Computed values

| Formula | Space group | Case | experiment | Theory | Remark | Result |
|---|---|---|---|---|---|---|
| PbMg | #123 | +3.6% biaxial strain in the (001) plane | - | DFT-LDA | doubtful | min. optical phonon freq. at Γ (imag. as negative) 157.1 1/cm |
| Y2Pt2AsSb | R3m | - | - | DFT (PBE) | - | ρ_calc 9.137 g/cm3; mean NN distance 2.794 Å; unit-cell parameter a 4.619 Å; lattice parameter c 22.57 Å; average distance from the As site to its 4 nearest neighbors 2.830 Å |
| MoWO₆ | #11 | - | - | DFT (PBEsol) | doubtful: the gap is so narrow that the bands may be crossed or inverted | calculated smallest direct gap 0.142 eV |
| BaSrHf2O6 | Fm-3m | - | - | MACE-MPA-0 (machine-learned potential) | - | min. optical phonon freq. at Γ (imag. as negative) -117.9 1/cm |
| Lu₂SiGe | #31 | - | - | DFT (PBE) | - | mean density of states in a window of roughly ±0.2 eV centred on EF 0.391 states/eV per atom |
| BC2N | Pmm2 | +3% uniaxial strain along [010] | unstrained BC2N (phase not stated): band gap 2.0 eV | GW (G0W0@PBE) | - | calculated E_gap 2.81 eV |
| Co₄NbTa | #187 | -0.8% biaxial strain in the (0001) plane | - | DFT (PBE) | - | out-of-plane strain normal to (0001) 0.630 % |
| PdPtTe₄ | #10 | -1% biaxial strain in the (001) plane | - | DFT (PBEsol) | - | distance from platinum to the furthest atom in its first coordination sphere 2.689 Å; out-of-plane strain normal to (001) 0.771 % |
| zincblende HgSe | - | on the lattice of CdSe | unstrained HgSe (F-43m): shear modulus 14.8 GPa (isotropic average of measured elastic constants), C11 62.2 GPa (ultrasonic wave velocities), C44 23 GPa (single crystal); unstrained HgSe (cubic, F-43m): C12 44 GPa | DFT (PBE) | - | arithmetic mean of the Voigt and Reuss shear moduli 12.94 GPa; Young's modulus (Voigt–Reuss–Hill average) 35.69 GPa; c11 57.99 GPa; c12 44.94 GPa; c44 20.39 GPa |
| BaCu3Cr4O12 | R-3 | - | - | PBE+U | - | ΔEf -1.83 eV atom⁻¹ |
| SnMgO₂ | #107 | - | - | DFT-LDA | - | V/N 16.5 Å³ per atom |
| HfTi₃CP₃ | #160 | - | - | DFT (PBE) | - | V/N 14.7 Å³ per atom |